| crystal | space group | system | theory | remark | maximum zone-center phonon frequency (no LO-TO splitting) [cm⁻¹] | experimental value |
|---|---|---|---|---|---|---|
| BeZn2S3 (beryllium zinc sulfide) | Imm2 | at 6 GPa | r²SCAN+D3(BJ)-ATM | without LO-TO splitting | 594 | - |
| Fe5Ni3 intermetallic | R32 | - | DFT (r2SCAN) | without LO-TO splitting | 353 | - |
| SrLa2Se4 (strontium lanthanum selenide) | Fd-3m | - | DFT (PBEsol) | without LO-TO splitting | 185 | - |
| Al2BAs3 | P3m1 | +1% uniaxial strain along [0001] | DFT (PBEsol) | without LO-TO splitting | 619 | - |
| Sb2Se3 | P21/m | - | PET-OMAD-S (machine-learned potential) | without LO-TO splitting | 208 | Sb2Se3 (orthorhombic Pbnm, Pnma): highest zone-centre phonon = 213.3 cm⁻¹ (single crystal, Raman spectroscopy) |
| Ti2GaC (titanium gallium carbide) | R-3m | - | DFT (PBEsol) | without LO-TO splitting | 662 | - |
| Ga5P2As3 | I-4m2 | at the lattice parameters of In5P2As3 | PET-OMat-S (machine-learned potential) | without LO-TO splitting | 268 | - |
| MgHgZn2S4 | R3m | +1.2% biaxial strain in the (0001) plane | hybrid DFT (HSE06) | without LO-TO splitting | 374 | - |
| AlPd2 intermetallic | I4/mmm | - | hybrid DFT (HSE06) | without LO-TO splitting | 308 | - |
| chalcopyrite copper thiogallate | I-42d | under biaxial strain of +1.5% in the (001) plane | DFT (r2SCAN) | without LO-TO splitting | 353 | unstrained CuGaS2 (chalcopyrite, I-42d): highest zone-centre phonon = 372 cm⁻¹ (Raman spectroscopy) |
| CdZn4Te5 (cadmium zinc telluride) | Imm2 | - | DFT (PBEsol) | without LO-TO splitting | 187 | - |
| Cu2SiO4 | I-42d | under biaxial strain of -0.8% in the (001) plane | PET-OMat-S (machine-learned potential) | without LO-TO splitting | 854 | - |
| TiCuAl6 | P4/mmm | - | DFT (PBEsol) | without LO-TO splitting | 339 | - |
| CaTl2Br4 (calcium thallium bromide) | C2/m | - | DFT (r2SCAN) | without LO-TO splitting | 199 | - |
| CdZnSeTe | P3m1 | (0001) biaxial strain, ε∥ = -4.5%, ε⊥ = 0 | PET-MAD-S 1.6 (machine-learned potential) | without LO-TO splitting | 246 | - |
| V5Mg intermetallic | Cmmm | at the lattice parameters of V5Al | hybrid DFT (HSE06) | without LO-TO splitting | 423 | - |
| MgZn3S4 (magnesium zinc sulfide) | P-43m | - | DFT (PBEsol) | without LO-TO splitting | 364 | - |
| Ni2AuGa intermetallic | P4/mmm | - | DFT (r2SCAN) | without LO-TO splitting | 238 | - |
| NaCaCoH6 (sodium calcium cobalt hydride) | F-43m | - | DFT (r2SCAN) | without LO-TO splitting | 1878 | - |
| Ta4NbCN4 | P3m1 | - | MACE-MPA-0 (machine-learned potential) | without LO-TO splitting | 511 | - |
| Ti3Ni2Ag3 | P-62m | - | DFT (PBEsol) | without LO-TO splitting | 251 | - |
| BaCaAg2Te2F2 | P4mm | at 1 GPa | DFT (r2SCAN) | without LO-TO splitting | 266 | - |
| Sc2ZrAlN (scandium zirconium aluminum nitride) | P4/mmm | - | MACE-MPA-0 (machine-learned potential) | without LO-TO splitting | 413 | - |
| Nb2MoRu9 intermetallic | P-3m1 | - | DFT (PBEsol) | without LO-TO splitting | 227 | - |
| MnAu2Ga intermetallic | Fm-3m | - | HISS | without LO-TO splitting | 175 | - |
| Sr2Zn4GaSnGe2 | Amm2 | - | DFT (PBEsol) | without LO-TO splitting | 243 | - |
| CrFe2ZnN (chromium iron zinc nitride) | P4/mmm | - | DFT (r2SCAN) | without LO-TO splitting | 670 | - |
| Ba3CaSe4 (barium calcium selenide) | P4/mmm | - | r²SCAN+D3(BJ)-ATM | without LO-TO splitting | 194 | - |
| SiCl3 | R-3 | - | PBEsol+D3 | without LO-TO splitting | 605 | - |
| NiCuIn4 intermetallic | I422 | - | PET-OMat-S (machine-learned potential) | without LO-TO splitting | 177 | - |
| Zr4Cu intermetallic | I4/mmm | - | DFT (PBEsol) | without LO-TO splitting | 205 | - |
| TlInZnSiTe4 | I222 | - | BEEF-vdW | without LO-TO splitting | 330 | - |